DFT results

Compound	Symmetry	Case	Functional	Computed band gap [eV]	measured
orthorhombic germanium monosulfide	Pnma	isolated sheet, 2 layers	HSE06@PBE	2.01	GeS (Pnma): band gap 1.6 eV (nanostructure, 60 layers, absorption edge)
indium phosphide	-	(110) surface plane, 10.4 Å film	HSE06@PBE	1.68	bulk InP (F-43m): band gap 1.35 eV (300 K)